Computed values

Task: estimate the LDA (VWN) result for Ti2BTe in R-3m.
Answer: density of states within about 0.2 eV of the Fermi level 0.667 states/eV per atom and mean Fermi velocity 3.243 10⁵ m/s

Task: estimate the r2SCAN meta-GGA result for cubic ordered Zn0.75Cd0.25O in No. 215.
Answer: energy of formation -1.51 eV per atom

Task: estimate the HISS result for AlCoIrNi in Pmmm (remark: doubtful: it relaxed to a cell whose proportions differ from the given one's by over 8%; without LO-TO splitting).
Answer: top optical phonon 310 cm⁻¹

Q: What does r2SCAN+SOC give for rhombohedral Hf3Al2B4 in No. 155 (uniaxial strain ε = -1.6% along [1-100])?
A: The density of states within about 0.2 eV of the Fermi level is 0.112 states/eV per atom, the energy relative to the unstrained cell is 2.974 meV/atom and the uniaxial stress, positive in tension is -4.855 GPa.

Task: estimate the AM05 result for cubic BAs in F-43m (+1.5% uniaxial strain along [001]).
Answer: calculated band gap 1.00 eV
When unstrained BAs (cubic, F-43m) is measured, the band gap is 1.81 eV.

Task: estimate the HSE06 hybrid DFT result for trigonal MgZn5S2Te4 in No. 156.
Answer: calculated smallest direct gap 1.419 eV and hole mass (harmonic mean over directions) 0.348 m_e

Task: estimate the HSE06 hybrid DFT result for orthorhombic Na2PdF3Br in No. 38.
Answer: calculated band gap 1.61 eV

Q: What does PBE0-1/3 give for tetragonal ordered HgSn0.5Ge0.5P2 in No. 82?
A: The calculated band gap is 1.83 eV.

Q: What does PBEsol+U give for trigonal ordered Hg0.125Zn0.875Te in No. 156?
A: The calculated smallest direct gap is 0.513 eV.

Q: What does r2SCAN+D3(BJ)-ATM give for K2ScSbTe3S in Pm (+2.4% uniaxial strain along [001])?
A: The mean electronic relative permittivity is 8.237 and the long-wavelength refractive index (mean over directions) is 2.870.

Task: estimate the DFT (PBEsol) result for ZrAuAl in F-43m.
Answer: elastic constant C44 65.67 GPa, Poisson's ratio (Hill average) 0.305, longitudinal speed of sound in a polycrystal 4.898 km/s, transverse speed of sound in a polycrystal 2.594 km/s and elastic Debye temperature 316.1 K

Q: What does DFT (PBEsol) give for tetragonal YSc2GaC in No. 123?
A: The bulk modulus is 99 GPa.

Task: estimate the HSE06 hybrid DFT result for Si2MoWO10 in P-1.
Answer: mean distance from Mo to its 6 nearest neighbours 1.884 Å

Task: estimate the HSE06 hybrid DFT result for hexagonal MgYCu2 in No. 194 (remark: doubtful: it includes the strain energy of another functional's geometry).
Answer: energy of formation -0.21 eV per atom

Q: What does r2SCAN meta-GGA give for tetragonal BaAuIn3 in No. 107 ((110) biaxial strain, ε = +2%)?
A: The lattice constant a is 4.817 Å, the lattice constant c is 12.29 Å, the density is 7.911 g/cm³, the mean distance to the nearest neighbour is 2.973 Å, the shortest distance from Ba to its first shell of neighbours is 3.602 Å and the longest distance from Ba to its first shell of neighbours is 3.995 Å.

Task: estimate the r2SCAN meta-GGA result for trigonal Ba2Au in No. 164 (sheared by +4.5% between the [11-20] and [0001] axes) (remark: without LO-TO splitting).
Answer: top optical phonon 85 cm⁻¹

Task: estimate the PBEsol+DMFT result for tetragonal TiPtAl2 in No. 123.
Answer: largest lasting moment of a d shell in the paramagnet 0.160 μB, largest instantaneous moment of a d shell 1.630 μB and mass enhancement of the quasiparticles 1.134

Task: estimate the r2SCAN meta-GGA result for double perovskite Ba2MnWO6 in Fm-3m (remark: not the ground state).
Answer: largest spin moment on one atom 4.361 μB
Measurements on it find an ordered moment of 4.5 μB (cubic double perovskite, for Mn, 2 K, neutron powder diffraction).

Task: estimate the DFT (PBEsol) result for BaZnCd in C2/m.
Answer: density of states within about 0.2 eV of the Fermi level 0.612 states/eV per atom, shear modulus (Hill average) 11.71 GPa, Young's modulus (Hill average) 31.39 GPa, Drude plasma energy (mean over directions) 3.005 eV, resistivity times mean free path, ρλ (mean over directions) 29.46 10⁻¹⁶ Ω m² and Poisson's ratio (Hill average) 0.340

Q: What does DFT-LDA give for tetragonal AgCd2AlTe4 in No. 121 (external pressure of 6 GPa)?
A: The calculated smallest direct gap is 1.033 eV.

Task: estimate the r2SCAN meta-GGA result for orthorhombic Sn2Pb3Si3 in No. 35.
Answer: density of states within about 0.2 eV of the Fermi level 0.107 states/eV per atom, shear modulus (Hill average) 23.68 GPa, Young's modulus (Hill average) 60.74 GPa, Poisson's ratio (Hill average) 0.283, longitudinal speed of sound in a polycrystal 3.514 km/s and transverse speed of sound in a polycrystal 1.935 km/s

Task: estimate the HISS+SOC result for Zn4CuGaAs in P4/mmm.
Answer: density of states within about 0.2 eV of the Fermi level 0.282 states/eV per atom

Task: estimate the r2SCAN meta-GGA result for orthorhombic Al3PSb2 in No. 44.
Answer: energy of formation -0.39 eV per atom

Task: estimate the DFT (PBEsol) result for tetragonal Sr4SbPBr2 in No. 119.
Answer: longitudinal speed of sound in a polycrystal 3.609 km/s, transverse speed of sound in a polycrystal 2.110 km/s and elastic Debye temperature 217.6 K